Simulation summary

Q: What does DFT (LDA) give for trigonal MoReS<sub>2</sub>Te<sub>2</sub> (P3m1, #156) ((0001) in-plane biaxial strain of +1.5%)?
A: The electronic DOS in a window of about ±0.4 eV centered on the Fermi energy is 0.490 states/eV per atom.

Task: estimate the DFT-PBEsol result for tetragonal CsMnP (P4/nmm, #129) (ferromagnetically ordered).
Answer: electronic DOS in a window of about ±0.4 eV centered on the Fermi energy 0.827 states/eV per atom, spin polarization P close to the Fermi level -47.00 % and maximum site-projected spin moment 1.572 μB
Experiment gives CsMnP (P4/nmm) an ordered moment of 3.55 μB (powder, for Mn, 5 K, neutron diffraction).

Task: estimate the rev-vdW-DF2 result for trigonal C<sub>2</sub>PbSi<sub>2</sub>Sn (P3m1, #156) (uniaxial strain ∥ [0001]: -3.6%, transverse dimensions constant).
Answer: electronic DOS in a window of about ±0.4 eV centered on the Fermi energy 0.260 states/eV per atom and axial stress under uniaxial loading (tensile positive) -4.985 GPa

Task: estimate the TPSS result for rhombohedral O<sub>8</sub>SnW<sub>3</sub> (R-3, #148) (constrained to the Zr<sub>3</sub>SnO<sub>8</sub> lattice).
Answer: electronic DOS in a window of about ±0.4 eV centered on the Fermi energy 0.391 states/eV per atom

Task: estimate the optB86b-vdW result for hexagonal PbZn<sub>2</sub> (P6<sub>3</sub>/mmc, #194) (remark: doubtful).
Answer: electronic DOS in a window of about ±0.4 eV centered on the Fermi energy 0.331 states/eV per atom

Q: What does DFT-PBEsol give for Nb3AlC2 (P63/mmc) (-0.5% uniaxial strain along [0001])?
A: The electronic DOS in a window of about ±0.4 eV centered on the Fermi energy is 0.294 states/eV per atom, the strain-induced change in total energy is 0.252 meV atom⁻¹ and the axial stress under uniaxial loading (tensile positive) is -1.420 GPa.

Task: estimate the DFT-PBE result for RuFe2Pd (P4/mmm) (-0.8% biaxial strain in the (001) plane) (remark: doubtful).
Answer: electronic DOS in a window of about ±0.4 eV centered on the Fermi energy 1.236 states/eV per atom, maximum site-projected spin moment 2.978 μB, strain-induced change in total energy 1.135 meV atom⁻¹ and average in-plane stress (tensile positive) -1.346 GPa

Task: estimate the DFT-r2SCAN result for GeS2 (Pa-3) (on the lattice of SnS2).
Answer: electronic DOS in a window of about ±0.4 eV centered on the Fermi energy 0.656 states/eV per atom

Task: estimate the DFT-PBEsol result for HfTiV2O8 (C222) (remark: doubtful).
Answer: electronic DOS in a window of about ±0.4 eV centered on the Fermi energy 0.429 states/eV per atom and spin polarization P close to the Fermi level 89.13 %

Q: What does DFT-r2SCAN give for trigonal ordered ZrSe<sub>0.5</sub>Te<sub>1.5</sub> (P-3m1, #164)?
A: The electronic DOS in a window of about ±0.4 eV centered on the Fermi energy is 0.291 states/eV per atom.

Task: estimate the DFT (LDA) result for hexagonal InTe<sub>4</sub>V (P-6m2, #187) (AFM, alternating (10-10) planes).
Answer: electronic DOS in a window of about ±0.4 eV centered on the Fermi energy 0.771 states/eV per atom and maximum site-projected spin moment 1.095 μB

Task: estimate the DFT-r2SCAN result for trigonal CMo<sub>3</sub>N<sub>3</sub>Ti (P3m1, #156) ((11-20) in-plane biaxial strain of -2.25%, no out-of-plane cell relaxation).
Answer: electronic DOS in a window of about ±0.4 eV centered on the Fermi energy 0.409 states/eV per atom, strain-induced change in total energy 29.15 meV atom⁻¹ and average in-plane stress (tensile positive) -21.30 GPa

Q: What does DFT-r2SCAN give for ZrMo3Se3Te5 (Pm) (+2.25% biaxial strain in the (001) plane)?
A: The electronic DOS in a window of about ±0.4 eV centered on the Fermi energy is 0.443 states/eV per atom.

Task: estimate the DFT-PBEsol result for trigonal AlC<sub>2</sub>V (P3m1, #156) (uniaxial strain ∥ [0001]: +2%, transverse dimensions constant) (remark: doubtful: the average over energy may be far from the value at the Fermi level itself, and can even change the other way).
Answer: electronic DOS in a window of about ±0.4 eV centered on the Fermi energy 0.356 states/eV per atom and spin polarization P close to the Fermi level 8.89 %

Task: estimate the WC result for B<sub>2</sub>SiV<sub>5</sub> T2 phase.
Answer: electronic DOS in a window of about ±0.4 eV centered on the Fermi energy 0.480 states/eV per atom

Q: What does DFT-PBEsol give for tetragonal C<sub>3</sub>N<sub>4</sub>Ti<sub>7</sub> (I4mm, #107) (P = 1.5 GPa)?
A: The electronic DOS in a window of about ±0.4 eV centered on the Fermi energy is 0.315 states/eV per atom.